Calculated properties

AuAgTe4 (space group P2/c), S_Te (3-fold site), 1 of 16 replaced
functional: SevenNet-l3i5 (machine-learned potential)
energy of substitution: 0.19 eV

fully lithiated graphite (LiC6)
functional: DFT (PBEsol)
density of states N(E) averaged over approximately E_F ± 0.4 eV: 0.163 states/eV per atom

luzonite-type InGa3P4 (space group P-43m)
functional: PBEsol+D3
Voigt–Reuss–Hill shear modulus: 44.02 GPa
Hill Young's modulus E_H: 112.5 GPa
energy relative to the composition-weighted average of InP and GaP in their F-43m forms: 14.88 meV per atom
Poisson's ratio (Voigt–Reuss–Hill average): 0.278
H_V (empirical estimate): 6.647 GPa
longitudinal wave velocity of the polycrystalline aggregate: 5.737 km s⁻¹

AlPO4 (space group I-4), neutral P vacancy, under -1% of biaxial strain in the (001) plane, 48-atom cell
functional: WC
total spin moment per cell: 5 Bohr magnetons
largest on-site spin moment: 0.756 Bohr magnetons

MoO3-II, ultrathin sheet, 1 ML
functional: GLLB-SC
conduction-band effective mass: 0.67 m₀

InSc2N3 (space group Immm)
functional: SevenNet-0 (machine-learned potential)
mean atomic volume: 12.0 Å³ per atom

ZnSb2 (space group Pa-3), (001) surface, 6.6 Å film
functional: DFT (LDA)
specific surface energy: 0.41 J/m²

AuInSn (space group R-3m), (0001) surface, 15.3 Å film
functional: PBE+D3
workfunction: 4.10 eV

In2Ga2SSe3 (space group P3m1), neutral Se_S, (0001) biaxial strain ε = +1% (indexed on the ordered crystal's axes), 32 atoms per cell
functional: PBE+D3(BJ)
average outward displacement of the defect's nearest neighbors: 0.047 Å
maximum host-atom displacement: 0.047 Å

PdAuSn8 (space group C222)
functional: MACE-MPA-0 (machine-learned potential)
Voigt–Reuss–Hill shear modulus: 9.87 GPa
Hill Young's modulus E_H: 27.86 GPa
Poisson's ratio (Voigt–Reuss–Hill average): 0.411
longitudinal wave velocity of the polycrystalline aggregate: 2.824 km s⁻¹
isotropic aggregate V_S: 1.098 km s⁻¹
elastic Debye temperature θ_D: 126.1 K

GaBP2 (space group P3m1)
functional: PET-MAD-S 1.6 (machine-learned potential)
frequency of the lowest Γ-point optical mode (negative values denote imaginary frequencies): 134.4 cm^-1

KMgAs(11-20) surface (space group P63mc), 6.7 Å thick film
functional: DFT (PBEsol)
specific surface energy: 0.46 J/m²

CoNiSi4 (space group R-3m), (11-20) surface, 5.7 Å film
functional: DFT (LDA)
remark: doubtful: it includes the strain energy of another functional's geometry
specific surface energy: 1.95 J/m²

Cu3In2AlO6 (space group C2/m), Zn_In, 1 of 6 replaced
functional: DFT (PBEsol)
remark: doubtful
total spin moment per cell: 1 Bohr magnetons

SnPt2Se6 (space group P-3m1), Sb substituting for Se (site 1 of 3), 1 in 24
functional: PBE+D3(BJ)
density of states N(E) averaged over approximately E_F ± 0.4 eV: 0.253 states/eV per atom

SiGe (space group Cm)
functional: DFT (PBEsol)
theoretical largest energy gap near the Fermi level: 0.494 eV
theoretical HOMO-LUMO gap: 0.494 eV
experimental value: Si0.5Ge0.5 (alloy, amorphous): optical gap = 1.43 eV (film, hydrogenated a-Si,Ge:H, about 50 at.% Ge, magnetron sputtered, Tauc plot)

ZnIn2S4 (space group Fd-3m), neutral V_In, 28 atoms per supercell
functional: DFT (LDA)
remark: doubtful
total spin moment per cell: 0.993 Bohr magnetons

PtHg2GaPb2 (space group R-3m), Ir_Pt, 1 of 4 replaced
functional: DFT (PBE)
density of states N(E) averaged over approximately E_F ± 0.4 eV: 0.394 states/eV per atom

HfN(10-10) surface (space group P63/mmc), 5.4 Å thick film
functional: DFT (r2SCAN)
remark: doubtful: it includes the strain energy of another functional's geometry
specific surface energy: 2.14 J/m²

W2GeSi3 (space group P4mm)
functional: DFT (PBE)
lattice parameter a: 3.259 Å
c-axis length: 7.985 Å
crystal density: 10.27 g/cc
avg. NN distance r_NN: 2.616 Å
shortest interatomic contact: 2.592 Å

InGa3O6 (space group R3), neutral V_Ga (site 2 of 3), 40 atoms per supercell
functional: DFT (PBEsol)
theoretical largest energy gap near the Fermi level: 2.158 eV
theoretical HOMO-LUMO gap: 0.000 eV
experimental value: In0.5Ga1.5O3 (alloy, monoclinic beta-Ga2O3 type (dominant), C2/m): band gap = 4.55 eV (film)

TiTa2Al9 (space group C2/m)
functional: DFT (r2SCAN)
average distance between Ta and its 12 nearest neighbours: 2.816 Å

YSbI6 (space group R3), ultrathin sheet, 2L
functional: DFT (LDA)
conduction band minimum below the vacuum level: 3.83 eV

WSiC2 (space group P3m1), neutral V_W (site 1 of 2), biaxial ε_∥ = -0.5%, (0001) plane in the ordered lattice's basis, cell size 32 atoms, μ_i at pure-element values
functional: PW91
remark: doubtful: it includes the strain energy of another functional's geometry
defect formation enthalpy ΔH_f: 3.01 eV

NaCuO (space group I4/mmm), neutral V_Cu, 36 atoms per supercell
functional: DFT (PBEsol)
average outward displacement of the defect's nearest neighbors: 0.152 Å
maximum host-atom displacement: 0.161 Å

NiAl(100) surface (space group C2/m), 21.4 Å thick film
functional: r2SCAN+rVV10
remark: doubtful: it includes the strain energy of another functional's geometry
specific surface energy: 2.35 J/m²

WMoSe2Te2 (space group Pmn21), sheet, 1 layer
functional: DFT (PBE)
theoretical electronic band gap: 0.00 eV

B27-TiB(010) surface, 4.6 Å thick film
functional: DFT (r2SCAN)
density of states N(E) averaged over approximately E_F ± 0.2 eV: 0.832 states/eV per atom

Nb2WCrN2 (space group P4mm)
functional: DFT (r2SCAN)
density of states N(E) averaged over approximately E_F ± 0.4 eV: 0.321 states/eV per atom

LiTiO2(100) surface (space group I41/amd), 8.1 Å thick film
functional: DFT (PBEsol)
remark: doubtful: it includes the strain energy of another functional's geometry
specific surface energy: 1.13 J/m²

YInN2(11-20) surface (space group R-3m), 5.2 Å thick film
functional: DFT (PBE)
avg. NN distance r_NN: 2.247 Å
distance between the top and bottom atomic planes of the slab: 3.363 Å
shortest interatomic contact: 2.227 Å

Cd2SnGeO6 (space group R3)
functional: MACE-MPA-0 (machine-learned potential)
mean atomic volume: 11.8 Å³ per atom